compound; symmetry; system; expt.; functional; remark; result
SnSi4C5; No. 156; under uniaxial strain of +3% in the [11-20] direction; -; DFT (PBEsol); -; "unit-cell edge length a 3.182 Å; c-axis length 13.03 Å; mass density 4.156 g/cm³; average nearest-neighbour interatomic distance 1.905 Å; shortest bond length from C to its first coordination sphere 1.848 Å; longest C–neighbour distance in the first coordination sphere 2.061 Å"
AgBiO2; P4mm; at 6 GPa; -; DFT (PBEsol); -; "unit-cell edge length a 4.010 Å; c-axis length 3.423 Å; mass density 10.53 g/cm³; average nearest-neighbour interatomic distance 2.271 Å; shortest bond length from Ag to its first coordination sphere 2.304 Å; longest Ag–neighbour distance in the first coordination sphere 2.304 Å"
GaAlP2; No. 156; -; -; DFT (PBE); -; "unit-cell edge length a 3.884 Å; c-axis length 12.77 Å; mass density 3.158 g/cm³; average nearest-neighbour interatomic distance 2.381 Å; shortest bond length from Al to its first coordination sphere 2.379 Å; longest Al–neighbour distance in the first coordination sphere 2.391 Å"
CdHgSeTe; No. 160; biaxial ε∥ = +2%, (0001) plane; -; DFT (PBE); -; "unit-cell edge length a 4.644 Å; c-axis length 21.94 Å; mass density 6.316 g/cm³; average nearest-neighbour interatomic distance 2.771 Å; shortest bond length from Se to its first coordination sphere 2.726 Å; longest Se–neighbour distance in the first coordination sphere 2.777 Å"
InAl4P5; R3m; -; -; DFT (PBEsol); -; "unit-cell edge length a 3.924 Å; c-axis length 48.11 Å; mass density 2.932 g/cm³; average nearest-neighbour interatomic distance 2.379 Å"
ScCu2InO4; No. 12; -; -; r2SCAN meta-GGA; -; "unit-cell edge length a 11.66 Å; b-axis lattice constant 3.267 Å; c-axis length 5.677 Å; mass density 5.464 g/cm³; average nearest-neighbour interatomic distance 1.911 Å; cell angle beta (conventional cell) 99.54 °"
In3Ga; No. 65; biaxial ε∥ = -3%, (100) plane; -; r2SCAN meta-GGA; -; "unit-cell edge length a 6.601 Å; b-axis lattice constant 9.304 Å; c-axis length 3.125 Å; mass density 7.167 g/cm³; average nearest-neighbour interatomic distance 3.125 Å; shortest bond length from In to its first coordination sphere 3.125 Å"
Pt6PbSb; No. 123; under uniaxial strain of +1.5% in the [110] direction; -; DFT (PBE); -; "unit-cell edge length a 4.138 Å; c-axis length 8.106 Å; mass density 17.94 g/cm³; average nearest-neighbour interatomic distance 2.865 Å; shortest bond length from Pt to its first coordination sphere 2.854 Å; longest Pt–neighbour distance in the first coordination sphere 2.955 Å"
low-temperature 4H-SrMnO3; -; -; a = 5.444, b = 9.421, c = 9.063 Å (4-layer polytype, powder, 100 K, combined neutron and synchrotron X-ray Rietveld refinement, on the paper's own axes); DFT (PBEsol); not the ground state; "unit-cell edge length a 5.436 Å; b-axis lattice constant 9.375 Å; c-axis length 9.073 Å; mass density 5.474 g/cm³; average nearest-neighbour interatomic distance 1.994 Å; shortest bond length from O to its first coordination sphere 1.848 Å"
PtCu2; I4/mmm; -; -; DFT (PBEsol); -; "unit-cell edge length a 2.775 Å; c-axis length 9.764 Å; mass density 14.23 g/cm³; average nearest-neighbour interatomic distance 2.504 Å"
TiMo2NbS8; No. 156; under uniaxial strain of -3% in the [1-100] direction; -; PBE+D3(BJ); -; "unit-cell edge length a 3.157 Å; c-axis length 23.88 Å; mass density 4.654 g/cm³; average nearest-neighbour interatomic distance 2.398 Å; shortest bond length from Ti to its first coordination sphere 2.386 Å; longest Ti–neighbour distance in the first coordination sphere 2.403 Å"
CoNi3; No. 65; biaxial ε∥ = -2%, (001) plane; -; DFT (PBEsol); -; "unit-cell edge length a 4.795 Å; b-axis lattice constant 6.820 Å; c-axis length 2.477 Å; mass density 9.636 g/cm³; average nearest-neighbour interatomic distance 2.398 Å; shortest bond length from Co to its first coordination sphere 2.398 Å"
hexagonal Gd2O3; No. 164; biaxial ε∥ = +2%, (0001) plane; unstrained Gd2O3 (phase not stated): density 7.41 g/cm³ (theoretical (fully dense)); DFT (PBEsol); -; "unit-cell edge length a 3.780 Å; c-axis length 5.697 Å; mass density 8.541 g/cm³; average nearest-neighbour interatomic distance 2.328 Å; shortest bond length from O to its first coordination sphere 2.260 Å; longest O–neighbour distance in the first coordination sphere 2.597 Å"
Mg2YB6; No. 65; -; -; DFT (PBEsol); -; "unit-cell edge length a 3.149 Å; b-axis lattice constant 16.16 Å; c-axis length 3.653 Å; mass density 3.614 g/cm³; average nearest-neighbour interatomic distance 2.033 Å"
Bi2TiWO8; No. 5; under uniaxial strain of +2.4% in the [010] direction; -; DFT (PBE); -; "unit-cell edge length a 7.147 Å; b-axis lattice constant 11.73 Å; c-axis length 5.051 Å; mass density 7.957 g/cm³; average nearest-neighbour interatomic distance 1.943 Å; shortest bond length from W to its first coordination sphere 1.833 Å"
MoReS4; -; two-dimensional structure; -; DFT (PBE); -; "unit-cell edge length a 3.136 Å; b-axis lattice constant 5.558 Å; average nearest-neighbour interatomic distance 2.396 Å; out-of-plane distance between the outermost atoms 3.277 Å"
Pb11Bi; Pmm2; +1.6% uniaxial strain along [001]; -; DFT (PBEsol); doubtful: the k-mesh, or the interpolation on it, may be too coarse; "unit-cell edge length a 3.454 Å; b-axis lattice constant 17.06 Å; c-axis length 6.109 Å; average nearest-neighbour interatomic distance 3.453 Å; shortest bond length from Bi to its first coordination sphere 3.454 Å; longest Bi–neighbour distance in the first coordination sphere 3.558 Å"
Hg3AsSe4I; No. 186; -; a = 7.69, c = 9.968 Å (hexagonal); DFT (PBEsol); -; "unit-cell edge length a 7.742 Å; c-axis length 9.902 Å; mass density 7.233 g/cm³; average nearest-neighbour interatomic distance 2.580 Å; shortest bond length from Se to its first coordination sphere 2.428 Å; longest Se–neighbour distance in the first coordination sphere 2.659 Å"
RuFe; Pm-3m; -; -; DFT (PBE); -; "unit-cell edge length a 2.955 Å; mass density 10.10 g/cm³; average nearest-neighbour interatomic distance 2.559 Å"
Ag3CuI4; No. 215; -; -; DFT (PBE); -; "unit-cell edge length a 6.485 Å; mass density 5.447 g/cm³; average nearest-neighbour interatomic distance 2.730 Å; shortest bond length from Ag to its first coordination sphere 2.865 Å; longest Ag–neighbour distance in the first coordination sphere 2.865 Å"
3R-WS2; R3m; -; a = 3.16, c = 18.45 Å (3R), density 7.73 g/cm³ (3R); rev-vdW-DF2; -; "unit-cell edge length a 3.172 Å; c-axis length 18.54 Å; mass density 7.643 g/cm³; average nearest-neighbour interatomic distance 2.416 Å; shortest interatomic distance involving W 2.416 Å"
Co5Al3O9F; No. 6; -; -; PBE+U; -; "unit-cell edge length a 7.930 Å; b-axis lattice constant 3.039 Å; c-axis length 9.586 Å; cell angle beta (conventional cell) 112.0 °"
RuNiAl2; No. 65; under uniaxial strain of +3% in the [100] direction; -; DFT (PBEsol); -; "unit-cell edge length a 5.910 Å; b-axis lattice constant 11.48 Å; c-axis length 2.995 Å; mass density 6.984 g/cm³; average nearest-neighbour interatomic distance 2.518 Å; shortest bond length from Ni to its first coordination sphere 2.519 Å"
Co4B3; C2/c; -; -; DFT (PBEsol); -; "unit-cell edge length a 6.239 Å; b-axis lattice constant 4.847 Å; c-axis length 7.569 Å; mass density 7.920 g/cm³; average nearest-neighbour interatomic distance 1.946 Å; cell angle beta (conventional cell) 100.7 °"